Computed values

Q: What does r2SCAN give for CoPd4Ni2Cu (P4mm) (biaxially strained by +2% in the (001) plane) (remark: doubtful: the k-mesh, or the interpolation on it, may be too coarse)?
A: The net moment is 0.62 μB/atom.

Q: What does LDA give for gupeiite (Fe3Si) (ε = +2.4% along [001], all other strain components zero)?
A: The net moment is 1.11 μB/atom.
In experiments on unstrained Fe3Si (Fm-3m), the saturation moment per atom is 1.2 μB (saturation magnetization).

Task: estimate the optB88-vdW result for BaAg2MnS4 (I222) (+0.75% [001]/[100] shear strain).
Answer: net moment 0.39 μB/atom

Task: estimate the HSE06 result for L10 FePt (P4/mmm) (under 2 GPa).
Answer: net moment 1.80 μB/atom
As measured, FePt (P4/mmm) at ambient pressure has a net moment of 1.7 μB/atom.

Q: What does PBEsol give for LiMn3C (Pm-3m)?
A: The net moment is 1.20 μB/atom.

Q: What does LDA (VWN) give for MnCoGe (P-62m)?
A: The net moment is 1.23 μB/atom.
In experiments on MnCoGe (Pnma), the net moment is 1.38 μB/atom.

Q: What does PBEsol+SOC give for C10H8Br2F2Sb2Ni (P-1)?
A: The net moment is 0.03 μB/atom.

Q: What does SOGGA give for Co4NiCu3 (R-3m) (biaxially strained by +1% in the (10-10) plane)?
A: The net moment is 0.88 μB/atom.

Q: What does r2SCAN give for NdPt2Zn3 (P6/mmm)?
A: The net moment is 0.57 μB/atom.

Task: estimate the PBEsol result for VAgCd2 (P4/mmm) (on the lattice of VCuCd2).
Answer: net moment 0.00 μB/atom

Q: What does r2SCAN give for Rh5Ni (Cmmm) (cell parameters taken from Rh5Pt)?
A: The net moment is 0.57 μB/atom.

Task: estimate the B1WC result for MgMnW2O8 (P2) (uud spin arrangement).
Answer: net moment 0.14 μB/atom